{"compound": "CdGa₂HfO₆", "space_group": "P6̄m2, #187", "method": "r2SCAN+rVV10", "density of electronic states g(E) within roughly 0.2 eV on either side of the Fermi level [states/eV per atom]": 0.098}
{"compound": "xenon(II) fluoride", "space_group": "I4/mmm, #139", "system": "uniaxial strain ε = -1.5% along [001]", "method": "HSE06+D3", "effective mass of electrons [mₑ]": 1.25}
{"compound": "Mn3FeZn2Al2", "space_group": "Fmmm", "method": "LDA (VWN)", "density of electronic states g(E) within roughly 0.2 eV on either side of the Fermi level [states/eV per atom]": 0.624, "spin polarization near E_F [%]": -36.19, "maximum site-projected spin moment [Bohr magnetons]": 2.450}
{"compound": "TiSnTaTe₆", "space_group": "P3m1, #156", "method": "SCAN+rVV10", "density of electronic states g(E) within roughly 0.2 eV on either side of the Fermi level [states/eV per atom]": 0.559}
{"compound": "Co₅Pd₂Ni₅", "space_group": "C2/m, #12", "system": "biaxial ε_∥ = -1%, (010) plane", "method": "PBEsol", "calculated bandgap energy [eV]": 0.00}
{"compound": "Co₃Al₄", "space_group": "I4/mmm, #139", "system": "biaxial ε_∥ = -0.75%, (001) plane", "method": "SevenNet-0 (machine-learned potential)", "remark": "doubtful: it relaxed to a cell whose proportions differ from the given one's by over 8%", "total energy per atom referenced to zero strain [meV per atom]": 0.702, "average in-plane stress (tensile positive) [GPa]": -1.179}
{"compound": "HfNbMnFe", "space_group": "F-43m", "method": "RPA@PBEsol", "remark": "doubtful: it includes the strain energy of another functional's geometry", "enthalpy of formation [eV atom⁻¹]": -0.16}
{"compound": "monoclinic Cu2SiS3", "space_group": "Cc", "system": "-1.5% biaxial strain in the (001) plane", "method": "HSE06", "average volume per atom [A^3/atom]": 17.5}
{"compound": "Co₂Ni₃PtGe₆", "space_group": "Pm, #6", "method": "r2SCAN", "Ge-site bond distance averaged over the first neighbor shell [angstrom]": 2.598}
{"compound": "BaRh₃Zn₂", "space_group": "P6/mmm, #191", "system": "biaxial ε_∥ = -3.6%, (0001) plane", "method": "PBEsol", "remark": "doubtful: the average over energy may be far from the value at the Fermi level itself, and can even change the other way", "density of electronic states g(E) within roughly 0.2 eV on either side of the Fermi level [states/eV per atom]": 1.173}
{"compound": "Sc2SbBi", "space_group": "R-3m", "method": "PET-OMat-S (machine-learned potential)", "enthalpy of formation [eV atom⁻¹]": -0.79}
{"compound": "C2H8Cl2N4Te2Zn", "space_group": "P-1", "method": "rVV10", "arithmetic mean of the Voigt and Reuss shear moduli [GPa]": 5.00, "E_VRH [GPa]": 13.10, "Poisson's ratio (Hill)": 0.311}
{"compound": "CoAg", "space_group": "R-3m", "system": "+1.6% biaxial strain in the (0001) plane, other dimensions held", "method": "HSE06", "calculated bandgap energy [eV]": 0.00}
{"compound": "Zr3MoC4", "space_group": "I4/mmm", "method": "PET-MAD-S 1.6 (machine-learned potential)", "second-order elastic constant C44 [GPa]": 105.7, "Poisson's ratio (Hill)": 0.255, "polycrystalline longitudinal sound velocity [km/s]": 7.663, "polycrystalline shear wave velocity [km/s]": 4.393, "θ_D^el [K]": 630.1}
{"compound": "Zn₂Al₂N₂SO", "space_group": "Pm, #6", "system": "keeping the Zn₂Ga₂N₂SO lattice", "method": "r2SCAN", "directionally averaged hole effective mass (harmonic mean) [mₑ]": 0.576}
{"compound": "Pb₅H₁₀N₂Te₂", "space_group": "C2/c, #15", "system": "under 6 GPa pressure", "method": "r2SCAN+rVV10", "effective mass of electrons [mₑ]": 0.46}
{"compound": "Cs₄Pb₂Cl₄IBr₃", "space_group": "Amm2, #38", "method": "vdW-DF-C09", "effective mass of electrons [mₑ]": 0.33}
{"compound": "lanthanum yttriate", "space_group": "Imma, #74", "system": "biaxial ε_∥ = -1%, (100) plane", "method": "HSE06", "effective mass of electrons [mₑ]": 0.75}
{"compound": "TiFeNiAl", "space_group": "F4̄3m, #216", "method": "r2SCAN", "remark": "doubtful", "Poisson's ratio (Hill)": 0.254, "polycrystalline longitudinal sound velocity [km/s]": 6.950, "polycrystalline shear wave velocity [km/s]": 3.989, "θ_D^el [K]": 569.3}
{"compound": "Zr₃Se₂", "space_group": "I4/mmm, #139", "system": "under 1.5 GPa pressure", "method": "r2SCAN+D3(BJ)-ATM", "average volume per atom [A^3/atom]": 21.1}
{"compound": "C10H14O4Pt", "space_group": "P-1", "method": "HSE06", "remark": "doubtful", "effective mass of electrons [mₑ]": 2.58}
{"compound": "SrTa2O6", "space_group": "P4/mmm", "experimental value": "SrTa2O6 (orthorhombic, Pnma): band gap 4.4 eV", "method": "r2SCANh", "calculated E_g^dir [eV]": 4.041, "median ħω of optical transitions [eV]": 8.644}
{"compound": "La6PAs5", "space_group": "C2/m", "method": "PBEsol", "enthalpy of formation [eV atom⁻¹]": -1.54}
{"compound": "Ba₂In", "space_group": "P6̄2m, #189", "method": "r2SCAN", "remark": "doubtful", "density of electronic states g(E) within roughly 0.2 eV on either side of the Fermi level [states/eV per atom]": 1.177}
{"compound": "TaNbPd₆", "space_group": "P6̄m2, #187", "system": "biaxial ε_∥ = +2%, (112̄0) plane", "method": "BEEF-vdW", "density of electronic states g(E) within roughly 0.2 eV on either side of the Fermi level [states/eV per atom]": 0.521}
{"compound": "Ta₃Zr₃VBi₂", "space_group": "P6̄2m, #189", "method": "PET-OMat-S (machine-learned potential)", "lowest Γ-point phonon frequency excluding acoustic modes (imaginary reported as negative) [cm⁻¹]": 52.51}
{"compound": "KTiTe₂", "space_group": "R3m, #160", "method": "r2SCAN", "enthalpy of formation [eV atom⁻¹]": -1.03}
{"compound": "orpiment (arsenious sulfide)", "experimental value": "volume 23.38 Å³/atom (diffraction)", "method": "r2SCAN+D3(BJ)", "average volume per atom [A^3/atom]": 23.5}
{"compound": "YFe₂CoC", "space_group": "P4/mmm, #123", "method": "SevenNet-l3i5 (machine-learned potential)", "average volume per atom [A^3/atom]": 12.1}
{"compound": "NaLi₂LaP₂", "space_group": "P3̄m1, #164", "method": "r2SCAN", "enthalpy of formation [eV atom⁻¹]": -1.11}
{"compound": "LiF₅", "space_group": "I4₁/amd, #141", "method": "optB88-vdW", "calculated bandgap energy [eV]": 0.93}
{"compound": "Co₂Cu₃Fe₃", "space_group": "Pm, #6", "method": "HSE06", "remark": "doubtful: it includes the strain energy of another functional's geometry", "enthalpy of formation [eV atom⁻¹]": 0.08}